DFT results

| formula | space group | system | functional | remark | result | experiment |
|---|---|---|---|---|---|---|
| MgWSiO₆ | P312, No. 149 | temperature: 300, grain: 20 | Boltzmann equation in r²SCAN | - | mean lattice thermal conductivity at 300 K by the Boltzmann equation in r2SCAN 18.21 W/(m K); lattice thermal conductivity in its worst direction at 300 K by the Boltzmann equation in r2SCAN 16.27 W/(m K); ratio of the best direction's lattice thermal conductivity to the worst's at 300 K by the Boltzmann equation in r2SCAN 1.36; mean width of the phonons, as a share of their frequency, at 300 K by the Boltzmann equation in r2SCAN 1.08 %; share of the lattice thermal conductivity that is tunnelling between modes at 300 K by the Boltzmann equation in r2SCAN 2.07 %; mean lattice thermal conductivity in r2SCAN at 300 K in grains of 20 nm 6 W/(m K) | - |
| NaTaW2Si6N12 | P-62m | temperature: 300 | Boltzmann equation in r²SCAN | - | mean lattice thermal conductivity at 300 K by the Boltzmann equation in r2SCAN 81.19 W/(m K); lattice thermal conductivity in r2SCAN at 300 K in the worst direction 1.59 W/(m K); ratio of the lattice thermal conductivity in r2SCAN at 300 K in the best direction to that in the worst 76.0; mean width of the phonons, as a share of their frequency, in r2SCAN at 300 K 0.4 %; share of the lattice thermal conductivity that is tunnelling between modes at 300 K by the Boltzmann equation in r2SCAN 1.55 % | - |
| ordered Hf₀.₅Zr₀.₅O₂ | Pmma, No. 51 | temperature: 300 | Boltzmann equation in r²SCAN | - | mean lattice thermal conductivity at 300 K by the Boltzmann equation in r2SCAN 13.06 W/(m K); lattice thermal conductivity in r2SCAN at 300 K in the worst direction 6.28 W/(m K); ratio of the lattice thermal conductivity in r2SCAN at 300 K in the best direction to that in the worst 2.7; mean width of the phonons, as a share of their frequency, in r2SCAN at 300 K 1.7 %; share of the lattice thermal conductivity that is tunnelling between modes at 300 K by the Boltzmann equation in r2SCAN 2.63 % | - |
| GeSi3C4 | Pmn21 | temperature: 300, grain: 20 | Boltzmann equation in r²SCAN | - | mean lattice thermal conductivity at 300 K by the Boltzmann equation in r2SCAN 197.57 W/(m K); lattice thermal conductivity in its worst direction at 300 K by the Boltzmann equation in r2SCAN 185.00 W/(m K); ratio of the best direction's lattice thermal conductivity to the worst's at 300 K by the Boltzmann equation in r2SCAN 1.12; mean width of the phonons, as a share of their frequency, at 300 K by the Boltzmann equation in r2SCAN 0.17 %; share of the lattice thermal conductivity that is tunnelling between modes at 300 K by the Boltzmann equation in r2SCAN 0.07 %; mean lattice thermal conductivity in r2SCAN at 300 K in grains of 20 nm 13.2 W/(m K) | - |
| Pb₂Hf₇O₁₆ | R3̄, No. 148 | temperature: 300 | Boltzmann equation in r²SCAN | - | mean lattice thermal conductivity at 300 K by the Boltzmann equation in r2SCAN 2.32 W/(m K); lattice thermal conductivity in its worst direction at 300 K by the Boltzmann equation in r2SCAN 2.24 W/(m K); ratio of the best direction's lattice thermal conductivity to the worst's at 300 K by the Boltzmann equation in r2SCAN 1.11; mean width of the phonons, as a share of their frequency, in r2SCAN at 300 K 3.7 %; share of the lattice thermal conductivity that is tunnelling between modes at 300 K by the Boltzmann equation in r2SCAN 28.84 % | - |
| KTlIn2Te4 | I422 | temperature: 300 | Boltzmann equation in r²SCAN+rVV10 | - | mean lattice thermal conductivity at 300 K by the Boltzmann equation in r2SCAN 0.63 W/(m K); lattice thermal conductivity in its worst direction at 300 K by the Boltzmann equation in r2SCAN 0.37 W/(m K); ratio of the best direction's lattice thermal conductivity to the worst's at 300 K by the Boltzmann equation in r2SCAN 3.07; mean width of the phonons, as a share of their frequency, at 300 K by the Boltzmann equation in r2SCAN 3.97 %; share of the lattice thermal conductivity that is tunnelling between modes at 300 K by the Boltzmann equation in r2SCAN 11.09 % | - |
| Nd2NiPdO5 | P2/m | temperature: 300 | Boltzmann equation in r²SCAN | - | mean lattice thermal conductivity at 300 K by the Boltzmann equation in r2SCAN 7.55 W/(m K); lattice thermal conductivity in r2SCAN at 300 K in the worst direction 6.80 W/(m K); ratio of the best direction's lattice thermal conductivity to the worst's at 300 K by the Boltzmann equation in r2SCAN 1.31; mean width of the phonons, as a share of their frequency, at 300 K by the Boltzmann equation in r2SCAN 1.13 %; share of the lattice thermal conductivity that is tunnelling between modes at 300 K by the Boltzmann equation in r2SCAN 4.36 % | - |
| MgZn3O4 | P63mc | temperature: 300 | Boltzmann equation in r²SCAN | - | mean lattice thermal conductivity at 300 K by the Boltzmann equation in r2SCAN 29.46 W/(m K); lattice thermal conductivity in r2SCAN at 300 K in the worst direction 28.0 W/(m K); ratio of the best direction's lattice thermal conductivity to the worst's at 300 K by the Boltzmann equation in r2SCAN 1.16; mean width of the phonons, as a share of their frequency, at 300 K by the Boltzmann equation in r2SCAN 1.01 %; share of the lattice thermal conductivity that is tunnelling between modes at 300 K by the Boltzmann equation in r2SCAN 2.04 % | - |
| NaInBiSb₃ | Pnma, No. 62 | temperature: 300 | Boltzmann equation in r²SCAN | - | mean lattice thermal conductivity at 300 K by the Boltzmann equation in r2SCAN 0.65 W/(m K); lattice thermal conductivity in its worst direction at 300 K by the Boltzmann equation in r2SCAN 0.32 W/(m K); ratio of the best direction's lattice thermal conductivity to the worst's at 300 K by the Boltzmann equation in r2SCAN 4.15; mean width of the phonons, as a share of their frequency, at 300 K by the Boltzmann equation in r2SCAN 5.56 %; share of the lattice thermal conductivity that is tunnelling between modes at 300 K by the Boltzmann equation in r2SCAN 15.20 % | - |
| LaSc₃Te₆ | C2/m, No. 12 | temperature: 300 | Boltzmann equation in r²SCAN | - | mean lattice thermal conductivity at 300 K by the Boltzmann equation in r2SCAN 2.70 W/(m K); lattice thermal conductivity in its worst direction at 300 K by the Boltzmann equation in r2SCAN 2.04 W/(m K); ratio of the best direction's lattice thermal conductivity to the worst's at 300 K by the Boltzmann equation in r2SCAN 1.62; mean width of the phonons, as a share of their frequency, at 300 K by the Boltzmann equation in r2SCAN 1.80 %; share of the lattice thermal conductivity that is tunnelling between modes at 300 K by the Boltzmann equation in r2SCAN 5.00 % | - |
| MnGeO4 | Cmmm | temperature: 300 | Boltzmann equation in r²SCAN | without scattering by spins | mean lattice thermal conductivity at 300 K by the Boltzmann equation in r2SCAN 45.35 W/(m K); lattice thermal conductivity in r2SCAN at 300 K in the worst direction 31.1 W/(m K); ratio of the best direction's lattice thermal conductivity to the worst's at 300 K by the Boltzmann equation in r2SCAN 2.11 | - |
| NaGe3P3 | Pmc21 | temperature: 300 | Boltzmann equation in r²SCAN+rVV10 | - | mean lattice thermal conductivity at 300 K by the Boltzmann equation in r2SCAN 3.94 W/(m K); lattice thermal conductivity in its worst direction at 300 K by the Boltzmann equation in r2SCAN 0.81 W/(m K); ratio of the best direction's lattice thermal conductivity to the worst's at 300 K by the Boltzmann equation in r2SCAN 11.25; mean width of the phonons, as a share of their frequency, at 300 K by the Boltzmann equation in r2SCAN 1.17 %; share of the lattice thermal conductivity that is tunnelling between modes at 300 K by the Boltzmann equation in r2SCAN 2.28 % | - |
| FeAl₂N₃ | I4̄m2, No. 119 | temperature: 300 | Boltzmann equation in r²SCAN | without scattering by spins | mean lattice thermal conductivity at 300 K by the Boltzmann equation in r2SCAN 124.82 W/(m K); lattice thermal conductivity in its worst direction at 300 K by the Boltzmann equation in r2SCAN 92.80 W/(m K); ratio of the best direction's lattice thermal conductivity to the worst's at 300 K by the Boltzmann equation in r2SCAN 1.52 | - |
| ordered W₀.₅Mo₀.₅Se₀.₅S₁.₅ | P3m1, No. 156 | temperature: 300 | Boltzmann equation in r²SCAN+rVV10 | - | mean lattice thermal conductivity at 300 K by the Boltzmann equation in r2SCAN 70.92 W/(m K); lattice thermal conductivity in its worst direction at 300 K by the Boltzmann equation in r2SCAN 1.05 W/(m K); ratio of the lattice thermal conductivity in r2SCAN with dispersion forces at 300 K in the best direction to that in the worst 100.5; mean width of the phonons, as a share of their frequency, in r2SCAN with dispersion forces at 300 K 0.2 %; share of the lattice thermal conductivity that is tunnelling between modes at 300 K by the Boltzmann equation in r2SCAN 0.09 % | - |
| WMoTe4 | Cm | temperature: 300 | Boltzmann equation in r²SCAN+rVV10 | - | mean lattice thermal conductivity at 300 K by the Boltzmann equation in r2SCAN 11.70 W/(m K); lattice thermal conductivity in its worst direction at 300 K by the Boltzmann equation in r2SCAN 2.03 W/(m K); ratio of the best direction's lattice thermal conductivity to the worst's at 300 K by the Boltzmann equation in r2SCAN 8.81; mean width of the phonons, as a share of their frequency, at 300 K by the Boltzmann equation in r2SCAN 0.38 % | - |
| AlTaO₄ (aluminium tantalate) | Pbcn, No. 60 | temperature: 300 | Boltzmann equation in r²SCAN | - | mean lattice thermal conductivity at 300 K by the Boltzmann equation in r2SCAN 11.19 W/(m K); lattice thermal conductivity in its worst direction at 300 K by the Boltzmann equation in r2SCAN 6.91 W/(m K); ratio of the best direction's lattice thermal conductivity to the worst's at 300 K by the Boltzmann equation in r2SCAN 2.03; mean width of the phonons, as a share of their frequency, at 300 K by the Boltzmann equation in r2SCAN 1.20 %; share of the lattice thermal conductivity that is tunnelling between modes at 300 K by the Boltzmann equation in r2SCAN 6.00 % | AlTaO4 (C2/m): thermal conductivity 3.9 W/(m K) (polycrystal, 94.5% dense, 298 K, laser flash with DSC heat capacity) |
| ThIrSb | F4̄3m, No. 216 | temperature: 300 | Boltzmann equation in r²SCAN | - | mean lattice thermal conductivity at 300 K by the Boltzmann equation in r2SCAN 1.71 W/(m K); lattice thermal conductivity in its worst direction at 300 K by the Boltzmann equation in r2SCAN 1.71 W/(m K); ratio of the best direction's lattice thermal conductivity to the worst's at 300 K by the Boltzmann equation in r2SCAN 1.00; mean width of the phonons, as a share of their frequency, at 300 K by the Boltzmann equation in r2SCAN 4.84 %; share of the lattice thermal conductivity that is tunnelling between modes at 300 K by the Boltzmann equation in r2SCAN 8.37 % | - |
| Cu3GaAl2O6 | P-3m1 | temperature: 300 | Boltzmann equation in r²SCAN | - | mean lattice thermal conductivity at 300 K by the Boltzmann equation in r2SCAN 42.03 W/(m K); lattice thermal conductivity in r2SCAN at 300 K in the worst direction 37.5 W/(m K); ratio of the best direction's lattice thermal conductivity to the worst's at 300 K by the Boltzmann equation in r2SCAN 1.36; mean width of the phonons, as a share of their frequency, at 300 K by the Boltzmann equation in r2SCAN 1.38 %; share of the lattice thermal conductivity that is tunnelling between modes at 300 K by the Boltzmann equation in r2SCAN 0.99 % | - |
| Th2CdP2O2 | P-4m2 | temperature: 300 | Boltzmann equation in r²SCAN | - | mean lattice thermal conductivity at 300 K by the Boltzmann equation in r2SCAN 7.26 W/(m K); lattice thermal conductivity in r2SCAN at 300 K in the worst direction 4.12 W/(m K); ratio of the lattice thermal conductivity in r2SCAN at 300 K in the best direction to that in the worst 2.1; mean width of the phonons, as a share of their frequency, in r2SCAN at 300 K 1.6 %; share of the lattice thermal conductivity that is tunnelling between modes at 300 K by the Boltzmann equation in r2SCAN 1.93 % | - |
| HfOS (hafnium oxysulfide) | P2₁3, No. 198 | temperature: 300 | Boltzmann equation in r²SCAN | - | mean lattice thermal conductivity at 300 K by the Boltzmann equation in r2SCAN 9.11 W/(m K); lattice thermal conductivity in r2SCAN at 300 K in the worst direction 9.10 W/(m K); ratio of the best direction's lattice thermal conductivity to the worst's at 300 K by the Boltzmann equation in r2SCAN 1.00; mean width of the phonons, as a share of their frequency, at 300 K by the Boltzmann equation in r2SCAN 0.76 %; share of the lattice thermal conductivity that is tunnelling between modes at 300 K by the Boltzmann equation in r2SCAN 1.29 % | - |
| lepidocrocite-type vanadium(III) oxyhydroxide | Cmc2₁, No. 36 | temperature: 300 | Boltzmann equation in r²SCAN+rVV10 | without scattering by spins | mean lattice thermal conductivity at 300 K by the Boltzmann equation in r2SCAN 19.73 W/(m K); lattice thermal conductivity in r2SCAN with dispersion forces at 300 K in the worst direction 5.51 W/(m K); ratio of the best direction's lattice thermal conductivity to the worst's at 300 K by the Boltzmann equation in r2SCAN 4.99 | - |
| MgCo₂O₄ (magnesium cobaltite) | P4₁22, No. 91 | temperature: 300 | Boltzmann equation in r²SCAN | without scattering by spins | mean lattice thermal conductivity at 300 K by the Boltzmann equation in r2SCAN 31.08 W/(m K); lattice thermal conductivity in its worst direction at 300 K by the Boltzmann equation in r2SCAN 30.24 W/(m K); ratio of the best direction's lattice thermal conductivity to the worst's at 300 K by the Boltzmann equation in r2SCAN 1.08 | - |
| Ga₄Ge₃O₁₂ | C2/m, No. 12 | temperature: 300 | Boltzmann equation in r²SCAN | - | mean lattice thermal conductivity at 300 K by the Boltzmann equation in r2SCAN 16.11 W/(m K); lattice thermal conductivity in r2SCAN at 300 K in the worst direction 9.90 W/(m K); ratio of the best direction's lattice thermal conductivity to the worst's at 300 K by the Boltzmann equation in r2SCAN 2.60; mean width of the phonons, as a share of their frequency, at 300 K by the Boltzmann equation in r2SCAN 1.20 %; share of the lattice thermal conductivity that is tunnelling between modes at 300 K by the Boltzmann equation in r2SCAN 3.08 % | - |
| Al4Si4C7 | R-3m | temperature: 300 | Boltzmann equation in r²SCAN | - | mean lattice thermal conductivity at 300 K by the Boltzmann equation in r2SCAN 70.48 W/(m K); lattice thermal conductivity in its worst direction at 300 K by the Boltzmann equation in r2SCAN 44.17 W/(m K); ratio of the best direction's lattice thermal conductivity to the worst's at 300 K by the Boltzmann equation in r2SCAN 1.89; mean width of the phonons, as a share of their frequency, in r2SCAN at 300 K 0.5 %; share of the lattice thermal conductivity that is tunnelling between modes in r2SCAN at 300 K 1.00 % | - |